First-principles data

| Crystal | Symmetry | experiment | Method | Remark | Formation energy from the elements [eV/atom] |
|---|---|---|---|---|---|
| tetragonal Mo5Si3 | - | formation enthalpy = -285 kJ/mol, or -0.369 eV/atom (298 K) | LDA | doubtful: it includes the strain energy of another functional's geometry | -0.29 |
| Ca2HfRuO6 | C2/m | - | TPSS | doubtful: it includes the strain energy of another functional's geometry | -2.63 |
| Ta3Hf2N5 | R-3m, rhombohedral | - | revPBE | doubtful: it includes the strain energy of another functional's geometry | -1.04 |
| ordered Cd0.75Zn0.25S0.5Se0.5 | Cm, monoclinic | - | MACE-MPA-0 (machine-learned potential) | - | -0.66 |
| ordered WTiSi1.5Ge0.5 | Pmm2, orthorhombic | - | PBEsol | - | -0.33 |
| ordered PtSSe0.5Te0.5 | P3m1, trigonal | - | PBE+D3(BJ) | - | 0.05 |
| SnSiGeC | R3m | - | LAK | doubtful: it includes the strain energy of another functional's geometry | 0.38 |
| Hg2BaAs2 | I4/mmm, tetragonal | - | LAK | doubtful: it includes the strain energy of another functional's geometry | -0.15 |
| Sn2CdAg5 | Pmm2, orthorhombic | - | optB88-vdW | doubtful: it includes the strain energy of another functional's geometry | 0.03 |
| In6GaTe6Se | R3m | - | PBEsol | - | -0.29 |
| Hf3W3Al2C4 | P-3m1 | - | PBE | - | -0.45 |
| AlGa3Na | P6/mmm, hexagonal | - | PBE | - | -0.02 |
| HfSi3C2Ge2 | Pm | - | PET-OMat-S (machine-learned potential) | - | 0.01 |
| ordered Al0.5InGa0.5O3 | R3, rhombohedral | - | r2SCAN | doubtful: it includes the strain energy of another functional's geometry | -2.21 |
| InGa2PAs2 | I-4m2 | - | MACE-MPA-0 (machine-learned potential) | - | -0.31 |
| PtSi | F-43m, cubic | PtSi (Pnma): formation enthalpy = -120 kJ/mol (298.15 K) | PET-OMat-S (machine-learned potential) | - | -0.42 |
| TiSnPb2O6 | P4mm, tetragonal | - | SevenNet-l3i5 (machine-learned potential) | - | -1.85 |
| Al2Cd3Pt3 | Pmm2, orthorhombic | - | PET-OMAD-S (machine-learned potential) | - | -0.33 |
| CuCaSe2 | P4/mmm, tetragonal | - | PBEsol | - | -0.89 |
| TiSrO3 | R3m, rhombohedral | TiSrO3 (Pm-3m): formation enthalpy = -1672.4 kJ/mol (298 K) | AM05 | - | -3.30 |
| PdCo | P-6m2, hexagonal | - | PBEsol | - | 0.10 |
| ZnSnSe2 | P-6m2, hexagonal | - | rev-vdW-DF2 | - | -0.37 |
| Li2FeCoO4 | C2/m | - | AM05 | doubtful: it includes the strain energy of another functional's geometry | -1.59 |
| NiClI | R3m | - | PET-OMat-S+D3(BJ) (machine-learned potential) | - | -0.60 |
| Bi5AsSe3Te3 | P3m1, trigonal | - | LDA | - | -0.16 |
| rock-salt TaC | Fm-3m | formation enthalpy = -35 kcal/mol (298 K) | PBE | - | -0.65 |
| Fe3InO6 | R3, rhombohedral | - | PBEsol | - | -1.38 |
| Sr2SbNbO6 | I4/m, tetragonal | - | PBEsol | - | -2.51 |
| Pb3Si2C3 | Pm, monoclinic | - | r2SCAN | doubtful: it includes the strain energy of another functional's geometry | 0.77 |
| Pb3CaS2Se2 | R-3m, rhombohedral | - | PBE | - | -0.91 |
| MnNaH3 | Pm-3m, cubic | - | SevenNet-0 (machine-learned potential) | not the ground state | -0.09 |
| NbZrSi2 | Pmc2_1, orthorhombic | - | PBE | doubtful: it includes the strain energy of another functional's geometry | -0.74 |